Calculated properties

* Fe4TiSnO8 (I-4m2): PBE+U volume 11.9 Å^3/atom
* AsOF (Cc), at 4 GPa: r2SCAN+D3(BJ) volume 13.8 Å^3/atom
* Cl (Cmce), at 1.5 GPa: HSE06+D3 volume 26.0 Å^3/atom [lab value: Cl (Cmce) at ambient pressure: volume 27.53 Å³/atom (22 K, diffraction)]
* Mn₂Ag₂NiO₆ (R3): HSE volume 11.5 Å^3/atom
* CoSi₂ (Pnnm): DFT-LDA volume 12.8 Å^3/atom [lab value: CoSi2 (Fm-3m): volume 12.87 Å³/atom (diffraction)]
* Zn₅Se₄Te (I4/mmm): MACE-MPA-0 (machine-learned potential) volume 20.2 Å^3/atom
* SrCa3Po4 (Pm-3m): GGA-PBEsol volume 35.0 Å^3/atom
* TmCsS₂ (P6₃/mmc): GGA-PBEsol volume 27.5 Å^3/atom
* Y₂LaO₄ (Cmcm), biaxially strained by +1.5% in the (001) plane: HISS volume 14.9 Å^3/atom
* Ir₂CoMgB (P4/mmm): r²SCAN volume 12.7 Å^3/atom
* Ru₄LaCaGe₄ (P4/mmm): r²SCAN volume 18.5 Å^3/atom
* PbCdSTe (R3m), +3% biaxial strain in the (0001) plane: HSE volume 27.9 Å^3/atom